## CsNiRu2Sb3 (space group Immm)
r²SCAN+rVV10 results
E_form: -0.2 eV per atom

## AcSBr (space group #186)
r2SCAN meta-GGA results
E_form: -2.5 eV per atom

## calcium lutetium indium oxide CaLuInO4 (space group #74)
r2SCAN meta-GGA results
E_form: -2.9 eV per atom

## ScZnPS (space group P3m1)
r2SCAN meta-GGA results
E_form: -1.3 eV per atom

## aluminum tantalum oxide AlTaO4 (space group #12)
r2SCAN meta-GGA results
E_form: -3.2 eV per atom

## Nb-Rh compound NbRh4 (space group #166)
DFT (PBE) results
E_form: -0.1 eV per atom

## cesium aluminum oxide Cs4Al2O5 (space group #164)
r2SCAN meta-GGA results
E_form: -2.3 eV per atom

## cubic ZrOS
r2SCAN meta-GGA results
E_form: -2.8 eV per atom

## InBaGeH (space group #186)
r²SCAN+rVV10 results
E_form: -0.6 eV per atom

## niobium copper silicide Nb5Cu4Si4 (space group #87)
r2SCAN meta-GGA results
E_form: -0.5 eV per atom

## sodium magnesium hydride NaMgH3 (space group #167)
r2SCAN meta-GGA results
E_form: -0.3 eV per atom
observed: NaMgH3 (Pnma): formation enthalpy = -145 kJ/mol, or -0.301 eV per atom (from hydrogen's equilibrium pressures)

## FeHf2Te2 (space group R3m)
r²SCAN+rVV10 results
E_form: -0.2 eV per atom